Simulation summary

Within PET-OMAD-S (machine-learned potential), ordered Nb0.4Ta0.6C (No. 160) is found to have a volume per atom of 12.8 Å^3/atom.

Within r2SCAN meta-GGA, Cu2 In3 Sn1 (No. 38) (pressure: 4.5 GPa) is found to have a volume per atom of 19.6 Å^3/atom.

Ba2 Nb1 O6 Zr1 (No. 123) was studied in DFT (PBE), where its volume per atom equals 14.6 Å^3/atom.

Within DFT (PBEsol), half-Heusler ScNiBi (No. 216) is found to have a volume per atom of 19.5 Å^3/atom.

Within r2SCAN meta-GGA, Y4AgHg2Ga (R-3m) is found to have a volume per atom of 24.5 Å^3/atom.

Pb1 Se6 Sn1 Ti2 (No. 123) was studied in MACE-MPA-0 (machine-learned potential), where its volume per atom equals 24.4 Å^3/atom.

Ta2TiVC4 (P2/m) was studied in DFT (PBE), where its volume per atom equals 10.4 Å^3/atom.

Cu1 Ga1 In1 O4 (No. 160) was studied in MACE-MPA-0 (machine-learned potential), where its volume per atom equals 12.0 Å^3/atom.

Within DFT (PBE), ordered GaP0.5Sb0.5 (No. 156) (ε_biax = +1% in the (0001) plane) is found to have a volume per atom of 25.7 Å^3/atom.

Within PET-OMAD-S (machine-learned potential), Cs1 F4 Li1 Zn1 (No. 123) (pressure: 2 GPa) is found to have a volume per atom of 15.4 Å^3/atom.

CoNiAl2 (P4/mmm) was studied in EAM (force field), where its volume per atom equals 13.2 Å^3/atom.

Within rigid-ion Morse (force field), Ge1 O6 Ti2 (No. 21) (+2.4% [100] uniaxial strain) is found to have a volume per atom of 18.6 Å^3/atom.

MgZnTe2 (Pmc21) was studied in DFT (PBE), where its volume per atom equals 32.0 Å^3/atom.

sulfur diiodide (SI2) (No. 136) was studied in DFT-LDA, where its volume per atom equals 34.9 Å^3/atom.

Within DFT (PBE), Si2 Ta1 Zr1 (No. 65) is found to have a volume per atom of 16.9 Å^3/atom.

Within DFT-LDA, hexagonal Ni2In (No. 194) (pressure: 6 GPa) is found to have a volume per atom of 12.7 Å^3/atom. Measurements on Ni2In (P63/mmc) at ambient pressure find a volume of 13.56 Å³/atom (diffraction).

ordered PbHf0.5Ti0.5O3 (No. 25) was studied in vdW-DF, where its volume per atom equals 14.4 Å^3/atom.

Within RPBE, tin dioxide (SnO2) (No. 180) is found to have a volume per atom of 23.7 Å^3/atom. As measured, SnO2 (P42/mnm) has a volume of 11.97 Å³/atom (diffraction).

Within DFT (PBE), C3 Hf1 Mo1 Ta1 (No. 15) is found to have a volume per atom of 11.3 Å^3/atom.

Within MACE-MPA-0 (machine-learned potential), GeSi2N4 (P21/m) is found to have a volume per atom of 11.2 Å^3/atom.

Within PET-OMAD-S (machine-learned potential), ordered Ta0.5Nb0.5P (No. 25) (Pmm2 ordering, 12% unlike pairs) is found to have a volume per atom of 15.5 Å^3/atom.

Within PET-OMat-S (machine-learned potential), Sc2AlGaO6 (Cm) (-2.4% biaxial strain in the (010) plane) is found to have a volume per atom of 10.9 Å^3/atom.

As1 Ga3 P1 Sb1 (No. 156) was studied in DFT-LDA, where its volume per atom equals 23.2 Å^3/atom.

Within PET-MAD-S 1.6+D3(BJ) (machine-learned potential), In1 N4 Sc2 Y1 (No. 166) (-3.6% [0001] uniaxial strain) is found to have a volume per atom of 12.0 Å^3/atom.

gold (Au) was studied in DFT (PBE), where its volume per atom equals 17.9 Å^3/atom. Measurements on Au (Fm-3m) find a volume of 16.96 Å³/atom (diffraction).

ordered Ga0.5Al0.5N (No. 156) was studied in DFT (PBEsol), where its volume per atom equals 10.9 Å^3/atom.

rutile titanium dioxide (No. 136) (ε_biax = -1% in the (001) plane) was studied in DFT (PBEsol), where its volume per atom equals 10.2 Å^3/atom. When unstrained TiO2 (P42/mnm) is measured, the volume is 10.41 Å³/atom (diffraction).

Within r2SCAN meta-GGA, epsilon-iron monosilicide (No. 198) (pressure: 12 GPa) is found to have a volume per atom of 10.3 Å^3/atom.

ordered Mg0.25Cd0.5Hg0.25S (No. 1) (P1 ordering, 67% unlike pairs) was studied in MACE-MPA-0 (machine-learned potential), where its volume per atom equals 25.7 Å^3/atom.

Hf3Co3GeSi2 (P-6) was studied in DFT-LDA, where its volume per atom equals 13.9 Å^3/atom.

Within SevenNet-0 (machine-learned potential), C1 Si3 (No. 156) (ε_biax = -1% in the (0001) plane) is found to have a volume per atom of 14.1 Å^3/atom.

Within DFT (PBE), O6 Pb1 Sr2 Ti1 (No. 123) is found to have a volume per atom of 14.2 Å^3/atom.